Computed values

At the HSE06 level, tetragonal Tl₂HgSiSe₄ in No. 121 (under 0.5 GPa) shows a lattice constant a of 8.072 Å, a c lattice constant of 6.761 Å, a mass per unit volume of 7.188 g/cm^3, an average nearest-neighbor distance of 2.605 Å, a shortest Hg–neighbor distance in the first coordination shell of 2.698 Å and a first-shell Hg bond distance (max.) of 2.698 Å. When Tl2HgSiSe4 (tetragonal, I-42m) at ambient pressure is measured, the density is 7.39 g/cm³ (X-ray density). When Tl2HgSiSe4 (I-42m) at ambient pressure is measured, a = 8.003, c = 6.688 Å.
At the PET-OMAD-S (machine-learned potential) level, tetragonal Zr₂RuIn in No. 123 (under 4 GPa) shows a lowest optical phonon frequency at Γ (imaginary shown as negative) of 97.13 1/cm.
At the r2SCAN level, tetragonal Ga₂S₂Te in No. 109 ([100] axis strained uniaxially by -3%) shows an E(ε) − E(0) of 4.673 meV atom⁻¹ and a uniaxial stress (tension positive) of -1.926 GPa.
According to M06-SX, Mg3CdO4 in R-3m has a calculated VBM–CBM gap of 4.3 eV.